First-principles data

GeMg2N4Sn in Pc, monoclinic, biaxial ε_∥ = +2%, (001) plane / DFT (PBEsol) / theoretical minimum direct band gap 1.678 eV
SnSb2O6 in R3, +1.5% uniaxial strain along [11-20] / PBE+D3(BJ) / theoretical minimum direct band gap 1.979 eV
BrCsI2Sn perovskite in P4/mmm, tetragonal, uniaxial [100] strain of -1% / DFT (PBE) (remark: doubtful: the gap is so narrow that the bands may be crossed or inverted) / theoretical minimum direct band gap 0.076 eV [experiment: BrCsI2Sn (alloy, Pm-3m): band gap 1.37 eV (film, optical absorption onset)]
SeTeZn2 in P-4m2, tetragonal / GW (G0W0@PBE) / theoretical minimum direct band gap 1.647 eV [experiment: ZnSe0.5Te0.5 (alloy, F-43m): band gap 2.3 eV]
BN, sheet, in-plane strain: +3%, biaxial / HSE06 hybrid DFT / theoretical minimum direct band gap 5.856 eV
GeN4Si2 in Pm, monoclinic, biaxial ε_∥ = +1.2%, (100) plane / revPBE / theoretical minimum direct band gap 3.673 eV
LuNbO4 in Cmmm, orthorhombic / HSE06@PBE / theoretical minimum direct band gap 4.429 eV
Sn3Se4S2, sheet, +1% uniaxial strain in its plane, at right angles to a shortest lattice vector / r2SCAN meta-GGA / theoretical minimum direct band gap 1.543 eV
S3SeZn4 in P3m1, trigonal / r2SCAN meta-GGA / theoretical minimum direct band gap 2.242 eV
ClLi3O in Pm-3m, cubic, biaxial ε_∥ = +2.25%, (111) plane / HSE06 hybrid DFT / theoretical minimum direct band gap 6.365 eV
Ge9Si7 in Cm, monoclinic / HSE03 / theoretical minimum direct band gap 0.905 eV
C2PdRb2 in P-3m1, trigonal, with the lattice vectors of K2PdC2 / HSE06 hybrid DFT / theoretical minimum direct band gap 2.605 eV